Within PET-MAD-S 1.6+D3(BJ) (machine-learned potential), Be1 Te2 Zn1 [I-42d] is found to have an elastic constant C44 of 41.56 GPa, a Poisson's ratio from the Hill-averaged bulk and shear moduli of 0.252, a polycrystalline P-wave velocity of 4.151 km s⁻¹, a polycrystalline shear wave velocity of 2.390 km s⁻¹ and a Debye temperature from elastic wave velocities of 270.4 K. Within PET-OMAD-S+D3(BJ) (machine-learned potential), Cu3 Nb1 Se3 Te1 [R3m] is found to have an elastic constant C44 of 31.02 GPa, a Poisson's ratio from the Hill-averaged bulk and shear moduli of 0.263, a polycrystalline P-wave velocity of 3.485 km s⁻¹, a polycrystalline shear wave velocity of 1.978 km s⁻¹ and a Debye temperature from elastic wave velocities of 236.8 K. Within MACE-MPA-0 (machine-learned potential), C2 N3 Nb4 Ta1 [P-6m2] is found to have an elastic constant C44 of 82.66 GPa, a Poisson's ratio from the Hill-averaged bulk and shear moduli of 0.339, a polycrystalline P-wave velocity of 7.449 km s⁻¹, a polycrystalline shear wave velocity of 3.675 km s⁻¹ and a Debye temperature from elastic wave velocities of 548.3 K. Al2 As2 In1 P1 [I-4m2] was studied in PET-MAD-S 1.6 (machine-learned potential), where its elastic constant C44 equals 48.04 GPa, its Poisson's ratio from the Hill-averaged bulk and shear moduli equals 0.267, its HV (empirical estimate) equals 5.576 GPa, its polycrystalline P-wave velocity equals 5.340 km s⁻¹, its polycrystalline shear wave velocity equals 3.012 km s⁻¹ and its Debye temperature from elastic wave velocities equals 346.9 K. GaAlNP [P3m1] was studied in SevenNet-l3i5 (machine-learned potential), where its elastic constant C44 equals 41.88 GPa, its Poisson's ratio from the Hill-averaged bulk and shear moduli equals 0.322, its HV (empirical estimate) equals 6.174 GPa, its polycrystalline P-wave velocity equals 6.402 km s⁻¹, its polycrystalline shear wave velocity equals 3.280 km s⁻¹ and its Debye temperature from elastic wave velocities equals 438.9 K. Sc3Ir2Cu [P4/mmm] was studied in PET-OMAD-S (machine-learned potential), where its elastic constant C44 equals 75.53 GPa, its Poisson's ratio from the Hill-averaged bulk and shear moduli equals 0.293, its polycrystalline P-wave velocity equals 4.629 km s⁻¹, its polycrystalline shear wave velocity equals 2.504 km s⁻¹ and its Debye temperature from elastic wave velocities equals 327.6 K. Within SevenNet-l3i5 (machine-learned potential), Ta4 Ti3 [P6/mmm] is found to have an elastic constant C44 of 37.22 GPa, a Poisson's ratio from the Hill-averaged bulk and shear moduli of 0.410, a polycrystalline P-wave velocity of 4.289 km s⁻¹, a polycrystalline shear wave velocity of 1.673 km s⁻¹ and a Debye temperature from elastic wave velocities of 216.4 K. Ru1 Ta1 Zr1 [I4mm] was studied in PET-OMat-S (machine-learned potential), where its elastic constant C44 equals 91.20 GPa, its Poisson's ratio from the Hill-averaged bulk and shear moduli equals 0.305, its polycrystalline P-wave velocity equals 5.002 km s⁻¹, its polycrystalline shear wave velocity equals 2.651 km s⁻¹ and its Debye temperature from elastic wave velocities equals 337.1 K. HfPdAgAl [F-43m] was studied in PBEsol, where its elastic constant C44 equals 56.42 GPa and its Poisson's ratio from the Hill-averaged bulk and shear moduli equals 0.413. Co2 Cu1 Ti3 [P4/mmm] was studied in EAM (force field), where its elastic constant C44 equals 87.37 GPa, its Poisson's ratio from the Hill-averaged bulk and shear moduli equals 0.382, its polycrystalline P-wave velocity equals 5.138 km s⁻¹, its polycrystalline shear wave velocity equals 2.247 km s⁻¹ and its Debye temperature from elastic wave velocities equals 310.8 K. Within PBEsol, Ba3MgN2O [P4/mmm] is found to have an elastic constant C44 of 19.91 GPa, a Poisson's ratio from the Hill-averaged bulk and shear moduli of 0.311, a polycrystalline P-wave velocity of 4.301 km s⁻¹, a polycrystalline shear wave velocity of 2.253 km s⁻¹ and a Debye temperature from elastic wave velocities of 266.5 K. Ag2HgI4 [P-42m] was studied in PET-OMAD-S (machine-learned potential), where its elastic constant C44 equals 8.64 GPa, its Poisson's ratio from the Hill-averaged bulk and shear moduli equals 0.330, its polycrystalline P-wave velocity equals 1.803 km s⁻¹, its polycrystalline shear wave velocity equals 0.907 km s⁻¹ and its Debye temperature from elastic wave velocities equals 91.35 K. In experiments on Ag2HgI4 (I-4), the Debye temperature is 82 K (from elastic constants, longitudinal and transverse sound velocities). Within PET-OMat-S (machine-learned potential), Hf1 Mg1 Pd1 Zr1 [P4mm] is found to have an elastic constant C44 of 57.42 GPa, a Poisson's ratio from the Hill-averaged bulk and shear moduli of 0.302, a polycrystalline P-wave velocity of 3.892 km s⁻¹, a polycrystalline shear wave velocity of 2.071 km s⁻¹ and a Debye temperature from elastic wave velocities of 252.9 K. Within PET-MAD-S 1.6 (machine-learned potential), Ag2 In1 Zn1 [R3m] is found to have an elastic constant C44 of 11.86 GPa, a Poisson's ratio from the Hill-averaged bulk and shear moduli of 0.380, a polycrystalline P-wave velocity of 3.107 km s⁻¹, a polycrystalline shear wave velocity of 1.366 km s⁻¹ and a Debye temperature from elastic wave velocities of 171.0 K. Within PBEsol, scheelite-type ScVO4 [I4_1/a] is found to have an elastic constant C44 of 44.49 GPa, a Poisson's ratio from the Hill-averaged bulk and shear moduli of 0.396, a polycrystalline P-wave velocity of 7.228 km s⁻¹, a polycrystalline shear wave velocity of 3.004 km s⁻¹ and a Debye temperature from elastic wave velocities of 464.7 K. Within PET-OMat-S (machine-learned potential), Ni1 Sc3 Zn2 [P4/mmm] is found to have an elastic constant C44 of 49.19 GPa, a Poisson's ratio from the Hill-averaged bulk and shear moduli of 0.291, a polycrystalline P-wave velocity of 5.119 km s⁻¹, a polycrystalline shear wave velocity of 2.778 km s⁻¹ and a Debye temperature from elastic wave velocities of 353.5 K. Within SevenNet-0 (machine-learned potential), GaB2P3 [P3m1] is found to have an elastic constant C44 of 43.51 GPa, a Poisson's ratio from the Hill-averaged bulk and shear moduli of 0.326, a HV (empirical estimate) of 7.075 GPa, a polycrystalline P-wave velocity of 7.101 km s⁻¹, a polycrystalline shear wave velocity of 3.605 km s⁻¹ and a Debye temperature from elastic wave velocities of 497.4 K. Within PET-OMat-S (machine-learned potential), Al4 As5 B1 [R3m] is found to have an elastic constant C44 of 37.92 GPa, a Poisson's ratio from the Hill-averaged bulk and shear moduli of 0.257, a HV (empirical estimate) of 6.352 GPa, a polycrystalline P-wave velocity of 5.834 km s⁻¹, a polycrystalline shear wave velocity of 3.338 km s⁻¹ and a Debye temperature from elastic wave velocities of 395.9 K. Within SevenNet-l3i5 (machine-learned potential), AlBPSb [P3m1] is found to have an elastic constant C44 of 30.12 GPa, a Poisson's ratio from the Hill-averaged bulk and shear moduli of 0.297, a HV (empirical estimate) of 5.613 GPa, a polycrystalline P-wave velocity of 5.653 km s⁻¹, a polycrystalline shear wave velocity of 3.037 km s⁻¹ and a Debye temperature from elastic wave velocities of 374.3 K. Within PET-OMat-S (machine-learned potential), C1 Cu1 N1 Te1 [P6_3mc] is found to have an elastic constant C44 of 6.34 GPa, a Poisson's ratio from the Hill-averaged bulk and shear moduli of 0.338, a polycrystalline P-wave velocity of 3.722 km s⁻¹, a polycrystalline shear wave velocity of 1.842 km s⁻¹ and a Debye temperature from elastic wave velocities of 213.9 K. YZrP2 [R-3m] was studied in PET-MAD-S 1.6 (machine-learned potential), where its elastic constant C44 equals 85.06 GPa, its Poisson's ratio from the Hill-averaged bulk and shear moduli equals 0.260, its polycrystalline P-wave velocity equals 6.038 km s⁻¹, its polycrystalline shear wave velocity equals 3.439 km s⁻¹ and its Debye temperature from elastic wave velocities equals 415.3 K. Mg5 S2 Te4 Zn1 [P3m1] was studied in PET-OMAD-S (machine-learned potential), where its elastic constant C44 equals 11.26 GPa, its Poisson's ratio from the Hill-averaged bulk and shear moduli equals 0.346, its polycrystalline P-wave velocity equals 4.061 km s⁻¹, its polycrystalline shear wave velocity equals 1.971 km s⁻¹ and its Debye temperature from elastic wave velocities equals 215.6 K. Ir2 La1 P2 Sr1 [P-3m1] was studied in PET-MAD-S 1.6 (machine-learned potential), where its elastic constant C44 equals 26.54 GPa, its Poisson's ratio from the Hill-averaged bulk and shear moduli equals 0.358, its polycrystalline P-wave velocity equals 4.027 km s⁻¹, its polycrystalline shear wave velocity equals 1.894 km s⁻¹ and its Debye temperature from elastic wave velocities equals 228.2 K. Within PET-OMAD-S (machine-learned potential), Cu1 Ir2 Mg6 [P-3m1] is found to have an elastic constant C44 of 23.48 GPa, a Poisson's ratio from the Hill-averaged bulk and shear moduli of 0.327, a polycrystalline P-wave velocity of 4.392 km s⁻¹, a polycrystalline shear wave velocity of 2.228 km s⁻¹ and a Debye temperature from elastic wave velocities of 292.8 K. C3GeSi6 [R3m] was studied in PET-OMat-S (machine-learned potential), where its elastic constant C44 equals 74.59 GPa, its Poisson's ratio from the Hill-averaged bulk and shear moduli equals 0.252, its HV (empirical estimate) equals 10.63 GPa, its polycrystalline P-wave velocity equals 8.100 km s⁻¹, its polycrystalline shear wave velocity equals 4.663 km s⁻¹ and its Debye temperature from elastic wave velocities equals 636.5 K. Within PET-OMAD-S (machine-learned potential), Cd2 S4 Te1 Zn3 [R3m] is found to have an elastic constant C44 of 15.33 GPa, a Poisson's ratio from the Hill-averaged bulk and shear moduli of 0.350, a polycrystalline P-wave velocity of 4.213 km s⁻¹, a polycrystalline shear wave velocity of 2.025 km s⁻¹ and a Debye temperature from elastic wave velocities of 238.8 K. Within PET-MAD-S 1.6 (machine-learned potential), C1 Ga1 Nb1 Ti1 [P6_3mc] is found to have an elastic constant C44 of 129.2 GPa, a Poisson's ratio from the Hill-averaged bulk and shear moduli of 0.216, a polycrystalline P-wave velocity of 6.798 km s⁻¹, a polycrystalline shear wave velocity of 4.092 km s⁻¹ and a Debye temperature from elastic wave velocities of 559.5 K. Au4 La1 [I4/mmm] was studied in PET-OMat-S (machine-learned potential), where its elastic constant C44 equals 9.52 GPa, its Poisson's ratio from the Hill-averaged bulk and shear moduli equals 0.434, its polycrystalline P-wave velocity equals 2.850 km s⁻¹, its polycrystalline shear wave velocity equals 0.975 km s⁻¹ and its Debye temperature from elastic wave velocities equals 117.6 K. Within LDA, half-Heusler TiRhBi is found to have an elastic constant C44 of 43.68 GPa, a Poisson's ratio from the Hill-averaged bulk and shear moduli of 0.362, a polycrystalline P-wave velocity of 4.515 km s⁻¹, a polycrystalline shear wave velocity of 2.101 km s⁻¹ and a Debye temperature from elastic wave velocities of 262.2 K. NaScOsH6 [F-43m] was studied in HSE06, where its elastic constant C44 equals 50.56 GPa, its Poisson's ratio from the Hill-averaged bulk and shear moduli equals 0.230, its polycrystalline P-wave velocity equals 5.186 km s⁻¹, its polycrystalline shear wave velocity equals 3.070 km s⁻¹ and its Debye temperature from elastic wave velocities equals 494.9 K. Sr4SbBiO [I4mm] was studied in MACE-MPA-0+D3(BJ) (machine-learned potential), where its elastic constant C44 equals 21.70 GPa, its Poisson's ratio from the Hill-averaged bulk and shear moduli equals 0.239, its polycrystalline P-wave velocity equals 3.818 km s⁻¹, its polycrystalline shear wave velocity equals 2.235 km s⁻¹ and its Debye temperature from elastic wave velocities equals 236.6 K. Within PET-OMat-S (machine-learned potential), Ag1 Ni1 Zn2 [P4/mmm] is found to have an elastic constant C44 of 63.57 GPa, a Poisson's ratio from the Hill-averaged bulk and shear moduli of 0.356, a polycrystalline P-wave velocity of 4.312 km s⁻¹, a polycrystalline shear wave velocity of 2.038 km s⁻¹ and a Debye temperature from elastic wave velocities of 283.2 K.